Calculated properties

Zn3GaN3 (Pca21, no. 29) by r2SCAN -> E_f -0.2 eV atom⁻¹
Mn2Ga6P (Cmm2, no. 35) by r2SCAN -> V/N 18 Å³/atom
MoMnSb2 (Pnnm, no. 58) by r2SCAN+rVV10 -> magnetic moment 0.0 μB/atom
Sr2RuO5 (P21/c) by HSE06 -> calculated lowest direct bandgap 2.66 eV, mass density 5.01 g/cm³
Cu2MoO5 (Cmce, no. 64) by a test of r2SCAN+U's magnetic order (no splitting calculated) (remark: not an altermagnet) -> mean altermagnetic spin-splitting energy calculated with the HSE06 hybrid functional 0.000 eV
BaHfAl (Pmmn, no. 59) by r2SCAN -> V/N 34 Å³/atom
GaSi (Pmma, no. 51) by r2SCAN -> mass density 4.25 g/cm³, energy above the convex hull of competing phases 84 meV/atom, cohesive energy Ec 3.67 eV atom⁻¹, DOS at the Fermi level 0.20 per eV per atom
Ca5Fe6O14 (Cmc21, no. 36) by HSE06 -> calculated lowest direct bandgap 3.96 eV
Ga2Se (P-3m1) by r2SCAN+rVV10 -> E_f -0.4 eV atom⁻¹
CdO (F-43m, no. 216) by r2SCAN+rVV10 -> compression modulus 111 GPa; vs experiment: CdO (Fm-3m): bulk modulus = 147 GPa (powder, high-pressure X-ray diffraction)
Cu2TaO4 (P-1) by r2SCAN+rVV10 -> magnetic moment 0.0 μB/atom
BaNiAlSi2 (R-3m), compare: mixture by BEEF-vdW -> BEEF-vdW formation energy -0.471 eV atom⁻¹, BEEF-vdW ensemble spread in E_form 0.068 eV atom⁻¹, ensemble uncertainty of the reaction energy for formation from the competing phases 34 meV/atom, proportion of ensemble members predicting it to be more stable than the competing-phase mixture 42 %
BaBi (P-62m, no. 189) by r2SCAN -> E_f -1.1 eV atom⁻¹
Co2Sc2Se5 (P3m1) by r2SCAN+rVV10 -> V/N 23 Å³/atom
Sr9Ni3O14 (Pmmm) by r2SCAN -> occupied O p-band center -1.78 eV
BaAl2Ge (C2/m) by r2SCAN -> V/N 26 Å³/atom
NaCl-type BaO by diffusion Monte Carlo on cohesion (with LDA's fixed nodes) -> atomisation energy per atom calculated with diffusion QMC 5.04 eV atom⁻¹; vs experiment: cohesive energy = 5.15 eV per atom (from formation heats)
Mn2WO5 (P21/c, no. 14) by r2SCAN+U -> largest atomic magnetic moment 4.18 μB, FM stabilisation energy against the most favourable competing order -14 meV per magnetic atom
In2HfGeTe6 (P3, no. 143) by r2SCAN -> V/N 34 Å³/atom
SrCl2 (Pnnm, no. 58) by r2SCAN -> E_f -2.8 eV atom⁻¹; vs experiment: SrCl2 (cubic, Fm-3m): formation enthalpy = -828.9 kJ/mol (298 K)
Tm5ZrMnCo9Si2 (R3m, no. 160) by r2SCAN -> E_f -0.4 eV atom⁻¹
Rh5V3O16 (Cmmm, no. 65) by r2SCAN+rVV10 -> V/N 10 Å³/atom
Y3RuSb6 (P21, no. 4) by r2SCAN+rVV10 -> V/N 27 Å³/atom
TaN2 (P-1) by r2SCAN -> calculated electronic band gap 1.4 eV
SrTcO3 (Cmc21, no. 36) by HSE06 -> largest atomic magnetic moment 1.60 μB, μ0M 0.00 T; vs experiment: SrTcO3 (perovskite, Pnma): ordered moment = 1.9 μB (powder, for Tc, earlier experiment)
(0001)-oriented MnCu4Ga surface (P-3m1, no. 164) by r2SCAN -> workfunction 4.5 eV
Mn2VS3 (Cmcm, no. 63) by r2SCAN+rVV10 -> mass density 4.33 g/cm³, energy above the convex hull of competing phases 13 meV/atom, cohesive energy Ec 4.68 eV atom⁻¹
FePd6Au (P4/mmm, no. 123) by r2SCAN -> largest atomic magnetic moment 3.59 μB, μ0M 0.50 T, absolute value of the spin polarization at EF 63 %, FM stabilisation energy against the most favourable competing order 18 meV per magnetic atom
CuIn3As2Se2 (P-4m2, no. 115) by HSE06 with spin-orbit coupling -> calculated electronic band gap 0.3 eV
(01-15)-oriented TiTaN3 surface (R3c, no. 161) by r2SCAN -> E_surf 1.7 J m⁻²
SrZn2AsP (P21/c, no. 14) by r2SCAN -> magnetic moment 0.0 μB/atom
Cr6Co3NiSi2C2 (Ima2, no. 46) by r2SCAN -> calculated electronic band gap 0.0 eV